Computed values

## NiCuSb2 [P-3m1], (10-10) surface, 14.0 Å film
r2SCAN meta-GGA results
electron work function: 4.58 eV

## tetragonal FeTe, freestanding sheet, 4 layers
PBE+D3(BJ) results
electron work function: 4.29 eV
experiment: FeTe (P4/nmm): work function 4.43 eV (film, 10 layers, (001) face, UPS)

## cubic NiP2 [Pa-3], (001) surface, 8.1 Å film
WC results
electron work function: 4.98 eV

## hcp Y(10-10) surface [P63/mmc, #194], 9.3 Å film
rVV10 results
electron work function: 3.50 eV
experiment: Y (P63/mmc): work function 3.1 eV (photoelectric measurement)

## NbSi2C3 [P3m1], (11-20) surface, 9.4 Å film
r2SCAN meta-GGA results
electron work function: 4.15 eV

## VCoSi [F-43m], (110) surface, 5.7 Å film
r2SCAN meta-GGA results
electron work function: 4.50 eV

## pyrite-type PdSe2(0 0 1) surface, 12.5 Å film
PBE+rVV10L results
electron work function: 4.98 eV
experiment: PdSe2 (puckered pentagonal layered, Pbca): work function 4.88 eV (film, 20 layers, Kelvin probe force microscopy)

## ThB6(3 1 1) surface [Pm-3m, #221], 3.7 Å film
r2SCAN meta-GGA results
electron work function: 3.90 eV
experiment: ThB6 (Pm-3m): work function 2.9 eV (effective Richardson value, thermionic emission)